Calculated properties

At the r2SCAN level, ordered In0.5Al0.5BP2 in P3m1 shows a volume of 17 Å³ per atom. At the MACE-MPA-0 (machine-learned potential) level, MnPt4CoNi3 in Imm2 (+2% (001) biaxial strain) shows an energy relative to the unstrained cell of 11.28 meV/atom and a mean in-plane stress, positive in tension of 6.547 GPa. At the HSE06 level, TaZn3 in P-6m2 shows an elastic constant C13 of 62.68 GPa, an elastic constant C33 of 205.2 GPa, an elastic constant C44 of 69.51 GPa, a Poisson's ratio (Hill average) of 0.295, a longitudinal speed of sound in a polycrystal of 4.264 km/s and a transverse speed of sound in a polycrystal of 2.300 km/s. According to r2SCAN, In4GaAlSb6 in Cm (remark: doubtful: the gap is so narrow that the bands may be inverted) has an electron effective mass of 0.02 electron masses. At the MACE-MPA-0 (machine-learned potential) level, Ta2MoMn in Fm-3m shows a shear modulus (Hill average) of 99.54 GPa, a Young's modulus (Hill average) of 265.6 GPa, an elastic constant C11 of 447.4 GPa, an elastic constant C12 of 176.8 GPa, an elastic constant C44 of 80.91 GPa and a Poisson's ratio (Hill average) of 0.334. According to PET-MAD-S 1.6 (machine-learned potential), ordered Cd0.5Hg0.25Zn0.25Te in Cm has a volume of 33 Å³ per atom. At the MACE-MPA-0 (machine-learned potential) level, ordered Mg0.25Hg0.75Se0.25S0.25Te0.5 in Cm shows a shear modulus (Hill average) of 13.23 GPa, a Young's modulus (Hill average) of 35.36 GPa, a Poisson's ratio (Hill average) of 0.336, a longitudinal speed of sound in a polycrystal of 2.888 km/s, a transverse speed of sound in a polycrystal of 1.435 km/s and an elastic Debye temperature of 150.9 K. At the mBEEF level, Hf3Ga3Al2 in Pmmm shows a formation energy of -0.5 eV per atom. At the MS-PBEl level, Hf4Si2AsS in P-6m2 shows a volume of 19 Å³ per atom. At the vdW-DF-cx level, Mo3Ru2Cu3 in R32 (remark: doubtful: it includes the strain energy of another functional's geometry) shows a formation energy of 0.3 eV per atom. According to MS-PBEl, Li2Ba7Sn2P12O40 in P-1 (remark: doubtful: it includes the strain energy of another functional's geometry) has a formation energy of -2.5 eV per atom. At the r2SCAN level, ordered Rb1.5K0.5HgPb in Pm shows an elastic Debye temperature of 100.9 K. At the HSE12s level, Bi2O2Te (bismuth oxytelluride) in I4/mmm (sheared by +3% between the [100] and [001] axes) shows a computed band gap of 0.3 eV. At the LDA level, ilmenite-type magnesium metastannate shows a volume of 11 Å³ per atom. According to PBEsol, ZnNi5 in P-62m has a volume of 11 Å³ per atom. At the HSE06 level, TiNiAl6 in C2/m (C2/m ordered phase, 50% dissimilar pairs) shows a density of states within about 0.4 eV of the Fermi level of 0.301 states/eV per atom. According to MACE-MPA-0 (machine-learned potential), Fe2Mn2Pd3 in R3m (remark: not the ground state) has an elastic constant C44 of 46.88 GPa, a Poisson's ratio (Hill average) of 0.316, a longitudinal speed of sound in a polycrystal of 4.356 km/s, a transverse speed of sound in a polycrystal of 2.259 km/s and an elastic Debye temperature of 312.0 K. At the HSE06 level, stannite Cu2HgSnTe4 (remark: doubtful: it includes the strain energy of another functional's geometry) shows a formation energy of -0.3 eV per atom. According to MS-PBEl, Ti2InN in P6_3/mmc (+1.5% (0001) biaxial strain) has a computed band gap of 0.0 eV. Experimentally, unstrained Ti2InN (Cr2AlC type, P63/mmc) has a band gap of 0 eV (a metal, no gap). According to HLE16, ZrTi2Pt3Si3 in P3m1 (-1% (0001) biaxial strain) has an electron effective mass of 0.46 electron masses. At the DD-r²SCANH level, ordered Mg0.5Zn0.5S0.5Se0.5 in Pm ((001) in-plane biaxial strain of +1.6%, no out-of-plane cell relaxation) shows a computed band gap of 3.6 eV. According to GFN1-xTB (tight binding), Ga4Al3As7 in P1 has a lowest optical phonon at the zone centre (negative if imaginary) of 62.76 cm⁻¹. According to r²SCAN+D4, Na2UO4 in Pbam (+4.5% shear strain between [010] and [100]) has a hole mass (harmonic mean over directions) of 3.345 m_e. According to PBEsol, chalcopyrite ZnSnAs2 in I-42d (+2.4% uniaxial strain along [110], other dimensions held) has a computed band gap of 0.0 eV. In the lab, unstrained ZnSnAs2 (I-42d) shows a band gap of 0.7 eV (polycrystal, thermal gap from Arrhenius slope of high-temperature conductivity). At the optB88-vdW level, B2Al4As5P in P3m1 shows an electron effective mass of 0.13 electron masses. At the PBEsol level, InTaO4 in Cmcm shows a bulk modulus of 71 GPa. Experiment gives InTaO4 (P2/c) a bulk modulus of 179 GPa (powder, X-ray diffraction under pressure). At the EAM (force field) level, TaPd2Au in I4/mmm (remark: doubtful: it relaxed to a cell whose proportions differ from the given one's by over 8%) shows a lowest optical phonon at the zone centre (negative if imaginary) of 82.97 cm⁻¹. According to r²SCAN+rVV10, CoSc2O in R-3m (-3% uniaxial deformation along [0001]) has a computed band gap of 0.0 eV. At the rev-vdW-DF2 level, HfSn4Se10 in P-3m1 (-1% (0001) biaxial strain) shows a hole mass (harmonic mean over directions) of 0.291 m_e, an energy relative to the unstrained cell of 2.026 meV/atom and a mean in-plane stress, positive in tension of -1.217 GPa. At the HSE12s level, Sc4ZrCd5 in P4/mmm shows a computed band gap of 0.0 eV. According to r²SCAN-L, Hf2CN in Pmm2 has a volume of 12 Å³ per atom. At the HSE06 level, Sc4CoRu3C8 in I-42m (under an applied pressure of 3 GPa) shows a computed band gap of 0.0 eV.